Task: estimate the PET-OMat-S (machine-learned potential) result for ZrTaRu2 in P4/mmm.
Answer: volume per atom 16.8 Å³ per atom

Task: estimate the DFT (PBEsol) result for ScTlSnBr6 in P312 (+1.5% uniaxial strain along [1-100]).
Answer: volume per atom 34.9 Å³ per atom

Task: estimate the DFT (r2SCAN) result for Na2GeN2 in I4/mmm, #139.
Answer: volume per atom 16.3 Å³ per atom

Task: estimate the hybrid DFT (HSE06) result for half-Heusler PtMgSb (-1% biaxial strain in the (110) plane).
Answer: volume per atom 20.4 Å³ per atom

Q: What does DFT (r2SCAN) give for K2TlVSe4 in I-42m?
A: The volume per atom is 30.6 Å³ per atom.

Task: estimate the PET-MAD-S 1.6 (machine-learned potential) result for ScAgSe2 in I-42d, #122.
Answer: volume per atom 27.7 Å³ per atom

Q: What does DFT (r2SCAN) give for V3Mo5 in P4/mmm (at 12 GPa)?
A: The volume per atom is 14.0 Å³ per atom.

Q: What does optPBE-vdW give for GaSc2P in Cmcm, #63 (-0.5% biaxial strain in the (001) plane)?
A: The volume per atom is 19.5 Å³ per atom.

Q: What does PET-OMat-S (machine-learned potential) give for Ag2HgSiSe3Te in Cm (-0.75% biaxial strain in the (001) plane)?
A: The volume per atom is 27.9 Å³ per atom.

Task: estimate the PET-MAD-S 1.6+D3(BJ) (machine-learned potential) result for Ba4Ge3O10 in I4/mmm, #139 (-1.5% uniaxial strain along [110]).
Answer: volume per atom 12.9 Å³ per atom

Task: estimate the DFT (PBEsol) result for Al4Ru2Ti3Sc3 in I4/mmm, #139.
Answer: volume per atom 16.4 Å³ per atom

Q: What does SevenNet-0 (machine-learned potential) give for niobium?
A: The volume per atom is 18.3 Å³ per atom.
Experiment gives it a volume of 17.98 Å³/atom (diffraction).